When Hg2SeTe (space group No. 59) (keeping the Sn2SeTe lattice) is calculated with sX-LDA, the theoretical band gap is 0.00 eV.
We ran DD-r²SCANH on strontium tungsten oxide (space group No. 13) and found that its theoretical smallest direct gap is 6.181 eV.
When antiperovskite Sc3AlN is calculated with HSE06 (remark: doubtful: it includes the strain energy of another functional's geometry), the formation energy is -1.19 eV/atom.
We ran HSE06 on In3GaS6 (space group R3) and found that its theoretical smallest direct gap is 1.607 eV and its hole mass (harmonic mean over directions) is 0.638 m_e.
We ran PBEsol on Nb5Fe (space group No. 65) (keeping the V5Fe lattice) (remark: without LO-TO splitting) and found that its highest zone-center phonon frequency is 393 cm-1.
We ran r²SCAN on Li2CdSiSe2Te2 (space group No. 5) and found that its static dielectric constant is 8.7.
We ran HSE06 on Sr4CdHgAs4 (space group No. 8) (+1% (001) biaxial strain, out-of-plane dimension fixed) and found that its theoretical band gap is 0.82 eV.
When Ta4NbW (space group No. 12) ((010) plane strained biaxially by -1.6%) is calculated with optB86b-vdW, the density of states within about 0.2 eV of the Fermi level is 1.139 states/eV per atom.
We ran HISS on chromium monogermanide (space group No. 198) ((001) plane strained biaxially by +1.5%) and found that its net magnetic moment is 1.96 μB/atom.
We ran HSE06 on NbAg4 (space group I4/m) (-2% biaxial strain in the (001) plane) and found that its density of states within about 0.2 eV of the Fermi level is 0.605 states/eV per atom, its energy relative to the unstrained cell is 4.991 meV/atom and its mean in-plane stress, positive in tension is -2.650 GPa.
When Nb3In (space group P4/mmm) is calculated with rev-vdW-DF2 (remark: doubtful), the density of states within about 0.2 eV of the Fermi level is 0.644 states/eV per atom and the mean Fermi velocity is 2.984 10⁵ m/s.
We ran HSE06 on Ba2As (space group No. 139) ((100) plane strained biaxially by +3%) and found that its volume is 40.1 Å³/atom. Experiment gives unstrained Ba2As (I4/mmm) a volume of 38.07 Å³/atom (diffraction).
We ran rVV10 on SnSe2 (space group R-3m) (at 1.5 GPa) and found that its volume is 26.4 Å³/atom. As measured, SnSe2 (P-3m1) at ambient pressure has a volume of 25.74 Å³/atom (diffraction).
We ran r²SCAN on CoRh4Ti5 (space group No. 123) (remark: without LO-TO splitting) and found that its highest zone-center phonon frequency is 298 cm-1.
We ran PBEsol on LiCd2InTe2Se2 (space group No. 42) and found that its volume is 29.9 Å³/atom.
When diantimony tritelluride (space group No. 12) is calculated with optB86b-vdW, the theoretical band gap is 0.26 eV. As measured, Sb2Te3 (phase not stated) has a band gap of 0.3 eV (approximate value, p-type).